C14H12N2O4 (P-1): calculated and measured properties

Volume
- calculated, r²SCAN+D4: 9.256 Å³/atom
- calculated, rVV10: 9.243 Å³/atom
- calculated, HSE06+D3: 9.45 Å³/atom
- calculated, PET-OMAD-S+D3(BJ) (machine-learned potential): 8.954 Å³/atom
- calculated, r²SCAN+D3(BJ): 9.158 Å³/atom
- calculated, r²SCAN+rVV10: 9.027 Å³/atom
- expt.: 9.58 Å³/atom (150 K, diffraction)
- expt.: 9.71 Å³/atom (173 K, diffraction)